Simulation summary

Rb3VTe4 (space group I-43m) by r2SCAN => hole effective mass (harmonic mean over directions) 0.820 m₀, stiffness matrix element C11 26.79 GPa, stiffness matrix element C12 4.79 GPa, stiffness matrix element C44 -3.23 GPa
ZrOs2Sn (space group Fm-3m) by WC => average electron effective mass 0.56 m₀
N-Nb2O5 (space group C2/m), -2.4% biaxial strain in the (001) plane by PBEsol (remark: doubtful: the cell isn't fully relaxed) => mean atomic volume 13 Å^3/atom; vs measured: unstrained Nb2O5 (C2/c): volume 11.91 Å³/atom (diffraction)
C7H5P (space group Pc) by rev-vdW-DF2 => computed E_gap 2.8 eV
MnFe4Co2Pd (space group I4/mmm) by PBEsol => lowest ω_opt(Γ) (< 0 if imaginary) 77.94 1/cm
Mn4Fe3Pd (space group Fmmm) by PBEsol => magnetic moment 1.6 μB/atom
C6H5FN2 (space group P-1), at 3 GPa by r2SCAN+D4 (remark: doubtful) => hole effective mass (harmonic mean over directions) 4.142 m₀
MoAs (space group Cmcm), on the lattice of NbAs by r2SCAN => electronic density of states near the Fermi level (within about 0.4 eV) 0.747 states/eV per atom, Hill shear modulus 54.37 GPa, isotropic Young's modulus in the Voigt–Reuss–Hill (VRH) scheme 142.3 GPa, isotropic Poisson ratio (VRH) 0.309, polycrystalline longitudinal elastic wave velocity vl 4.883 km/s, isotropic aggregate VS 2.568 km/s
Cs2RbAgF6 (space group Fm-3m) by MS-B86bl => enthalpy of formation -2.0 eV per atom
Co6SiSb (space group P4/mmm) by MACE-MPA-0 (machine-learned potential) (remark: without LO-TO splitting) => ω_max(Γ) 269 1/cm
ordered TiSi0.5Ge0.5 (space group Pmmm) by LDA => enthalpy of formation -0.5 eV per atom
C10H8N2S2 (space group P21/c) by DD-r2SCANH => computed E_gap 4.6 eV
KGaSnS4 (space group I-4) by PBEsol+D3(BJ) => lowest ω_opt(Γ) (< 0 if imaginary) 67.08 1/cm
C10HgMn2O10 (space group P-1), +1.5% biaxial strain in the (010) plane by RS-DDH => computed direct gap Eg,dir 5.031 eV
Zr2GeC MAX phase by MS-PBEl => electronic density of states near the Fermi level (within about 0.2 eV) 0.354 states/eV per atom
GdRhP (space group I4_1md) by PBEsol => enthalpy of formation -1.3 eV per atom
CaSnTeO6 (space group P312), +2% uniaxial strain along [1-100] by SG4 => average electron effective mass 0.41 m₀
MgGe2 (space group R-3m) by PBEsol => ΘD (elastic) 303.3 K
Si2H2Cl4 (space group P21/c), at 4 GPa by r2SCAN+rVV10 => distance from chlorine to the furthest atom in its first coordination sphere 2.041 Å, relative volume change -19.84 %
Y3TiCo8 (space group R3m) by LDA => magnetic moment 0.0 μB/atom
InGa6As7 (space group R3) by GFN1-xTB (tight binding) => mean atomic volume 24 Å^3/atom
MgTi2O4 (space group Fd-3m), -1.2% biaxial strain in the (111) plane by SOGGA => electronic density of states near the Fermi level (within about 0.4 eV) 0.557 states/eV per atom, total energy per atom referenced to zero strain 2.762 meV/atom, average in-plane stress (tensile positive) -3.290 GPa
MnIrCoSn (space group F-43m) by TPSS => magnetic moment 1.3 μB/atom
Ti4Pt2Si3Ge (space group Amm2) by MACE-MPA-0 (machine-learned potential) => enthalpy of formation -0.8 eV per atom
SnTiVN4 (space group Cmc2_1) by GFN1-xTB (tight binding) (remark: doubtful: it relaxed to a cell whose proportions differ from the given one's by over 8%) => lowest ω_opt(Γ) (< 0 if imaginary) -87.04 1/cm
Sc3Sb2Te (space group P-3m1) by TPSS (remark: doubtful: it includes the strain energy of another functional's geometry) => enthalpy of formation -1.1 eV per atom
Au3NbTe4 (space group P-42m) by optB88-vdW (remark: doubtful: it includes the strain energy of another functional's geometry) => enthalpy of formation 0.0 eV per atom
Zr3Ni4Ge2Si2 (space group Immm), +3% biaxial strain in the (010) plane by HSE06 => electronic density of states near the Fermi level (within about 0.4 eV) 0.292 states/eV per atom, total energy per atom referenced to zero strain 25.95 meV/atom, average in-plane stress (tensile positive) 8.916 GPa
CsCrO2 (space group Fd-3m) by MACE-MPA-0 (machine-learned potential) => lowest ω_opt(Γ) (< 0 if imaginary) -147.2 1/cm
SrLaF5 (space group C2/c), on the lattice of SrYF5 by PBEsol => computed E_gap 7.0 eV
PtMoS4 (space group C2/m) by rev-vdW-DF2 => mean atomic volume 19 Å^3/atom
Fe2Sb3 (space group R-3c), +1.5% biaxial strain in the (0001) plane, other dimensions held by PBEsol => total energy per atom referenced to zero strain 6.431 meV/atom, average in-plane stress (tensile positive) 3.646 GPa